Computed values

Formula, Space group, Functional, Theoretical E_gap [eV], experimental value
Na2PdSe2, Immm, r²SCAN, 0.46, -
Li4Br3Cl, Pm, r2SCANh, 6.38, -
WZ indium monophosphide, -, HSE06, 1.48, "InP (P63mc): band gap = 1.42 eV (nanostructure, 300 K, photoluminescence)"
KFe3SiO7, P3, r2SCAN+U, 2.14, -
LaCdAsO, P4/nmm, HSE06, 1.92, -
KNaB2S4, P-1, HSE06, 3.85, -
Pd2SeS3, P1, DD-r2SCANH with spin-orbit coupling, 1.13, -
Ba4Fe2O7, P4/mmm, r2SCAN+U, 1.84, -